[DFT-r2SCAN] matlockite-type BiOI: volume = 26 Å³/atom; vs measured: volume 24.34 Å³/atom (295 K, diffraction)
[DFT-r2SCAN] Rb2KO(NO2) in I4cm: volume = 21 Å³/atom
[r2SCAN+rVV10] CsAgZnTe2 in I-4m2, no. 119: volume = 31 Å³/atom
[rev-vdW-DF2] alpha-GeSe in Pnma: volume = 23 Å³/atom; vs measured: volume 22.91 Å³/atom (diffraction)
[r2SCAN+rVV10] SrBeSbH in P3m1, no. 156: volume = 19 Å³/atom
[DFT-PBEsol] Rh2S in Fm-3m, no. 225: volume = 14 Å³/atom
[r2SCAN+rVV10] AgPO3 in P212121, no spin: volume = 13 Å³/atom; vs measured: AgPO3 (P21/c): volume 13.24 Å³/atom (293 K, diffraction)
[rev-vdW-DF2] CdSb2Br2 in P-3m1, no spin: volume = 32 Å³/atom
[DFT-HSE06] NaSiBO4 in I-4, no. 82: volume = 11 Å³/atom; vs measured: NaSiBO4 (P63): volume 10.25 Å³/atom (diffraction)
[DFT-r2SCAN] α-Ca(BH4)2 in Fddd, no. 70: volume = 9 Å³/atom
[DFT-PBEsol] HgSO4 in Pmn2_1, no. 31: volume = 13 Å³/atom; vs measured: volume 12.65 Å³/atom (diffraction)
[r2SCAN+rVV10] LiAu2P in I4_1/amd, no. 141: volume = 20 Å³/atom
[DFT-r2SCAN] CsCl-type YTl in Pm-3m, no. 221: volume = 27 Å³/atom; vs measured: volume 26.39 Å³/atom (diffraction)
[DFT-r2SCAN] CsBO2 in Cmc2_1, no. 36: volume = 18 Å³/atom; vs measured: CsBO2 (R-3c): volume 18.71 Å³/atom (diffraction)
[r2SCAN+rVV10] Li4BaCd in P4/nmm, no. 129: volume = 27 Å³/atom
[optB86b-vdW] ThNI in P4/nmm, no. 129: volume = 26 Å³/atom
[r2SCAN+rVV10] Cs2AuScI6 in P4/mmm, no. 123: volume = 40 Å³/atom
[DFT-r2SCAN] LiMg2Ag in P4/mmm, no. 123: volume = 19 Å³/atom
[r2SCAN+rVV10] InBF4 in I4_1/amd, no. 141: volume = 15 Å³/atom; vs measured: InBF4 (Pnma): volume 16.09 Å³/atom (diffraction)
[DFT-r2SCAN] Tc2Pd4N in P3m1, no. 156: volume = 13 Å³/atom
[r2SCAN+rVV10] CaTlP in P4/nmm, no. 129: volume = 26 Å³/atom
[r2SCAN+rVV10] OsO2F in Imma, no. 74: volume = 13 Å³/atom
[r2SCAN+rVV10] ScZr in Fd-3m: volume = 24 Å³/atom
[DFT-r2SCAN] Ti3ZnB4 in Pmmm, no. 47: volume = 10 Å³/atom